Computed values

trigonal strontium ruthenium oxide (SrRu2O6) [No. 162], +0.75% shear strain between [1-100] and [0001]
functional: PBEsol
remark: without LO-TO splitting
highest zone-center phonon frequency: 652 cm⁻¹
measured: unstrained SrRu2O6 (layered hexagonal, Ru honeycomb, P-31m): highest zone-centre phonon 632.5 cm⁻¹ (powder, 300 K, polarized Raman)

trigonal aluminum bismuth chloride (AlBiCl6) [No. 149]
functional: r2SCAN+D3(BJ)
remark: without LO-TO splitting
highest zone-center phonon frequency: 349 cm⁻¹

tetragonal molybdenum(IV) selenide [No. 136]
functional: PBEsol
remark: without LO-TO splitting
highest zone-center phonon frequency: 285 cm⁻¹
measured: MoSe2 (2H, P63/mmc): highest zone-centre phonon 353 cm⁻¹ (few layers, film, 2 layers, 300 K, confocal Raman)

rhombohedral Ca4N2HCl [No. 166]
functional: r2SCAN+D3(BJ)-ATM
remark: without LO-TO splitting
highest zone-center phonon frequency: 853 cm⁻¹

tetragonal barium cadmium tungsten oxide (Ba2CdWO6) [No. 87]
functional: HSE06
remark: without LO-TO splitting
highest zone-center phonon frequency: 848 cm⁻¹
measured: Ba2CdWO6 (Fm-3m): highest zone-centre phonon 845 cm⁻¹ (powder, Raman)

KNbS2 [P-6m2]
functional: PET-MAD-S 1.6 (machine-learned potential)
remark: without LO-TO splitting
highest zone-center phonon frequency: 399 cm⁻¹

hexagonal Nb3Mo3Ge2Si [No. 189]
functional: PBEsol
remark: without LO-TO splitting
highest zone-center phonon frequency: 463 cm⁻¹

Ba3Lu4O9 [R3], +1.2% biaxial strain in the (10-10) plane
functional: PBEsol
remark: without LO-TO splitting
highest zone-center phonon frequency: 656 cm⁻¹

tetragonal ordered ZrIn0.5Al0.5 [No. 123], +1% biaxial strain in the (100) plane, other dimensions held
functional: PBEsol
remark: without LO-TO splitting
highest zone-center phonon frequency: 297 cm⁻¹

rhombohedral InPSnS [No. 160]
functional: PET-OMat-S (machine-learned potential)
remark: without LO-TO splitting
highest zone-center phonon frequency: 266 cm⁻¹

rhombohedral lithium radium antimonide (Li4RaSb2) [No. 166], +1% biaxial strain in the (0001) plane
functional: r²SCAN
remark: without LO-TO splitting
highest zone-center phonon frequency: 344 cm⁻¹

Ti2Ir3Ga [P4/mmm]
functional: PBEsol
remark: without LO-TO splitting
highest zone-center phonon frequency: 271 cm⁻¹

rhombohedral beryllium mercury zinc sulfide (BeHgZn3S5) [No. 160]
functional: r²SCAN
remark: without LO-TO splitting
highest zone-center phonon frequency: 597 cm⁻¹

YOs2Al2B [P4/mmm]
functional: optB88-vdW
remark: without LO-TO splitting
highest zone-center phonon frequency: 631 cm⁻¹

cubic barium ruthenium tantalum oxide (Ba2RuTaO6) [No. 225]
functional: PET-OMat-S (machine-learned potential)
remark: without LO-TO splitting
highest zone-center phonon frequency: 738 cm⁻¹

tetragonal B4P2BiSb [No. 115]
functional: PET-OMAD-S (machine-learned potential)
remark: without LO-TO splitting
highest zone-center phonon frequency: 682 cm⁻¹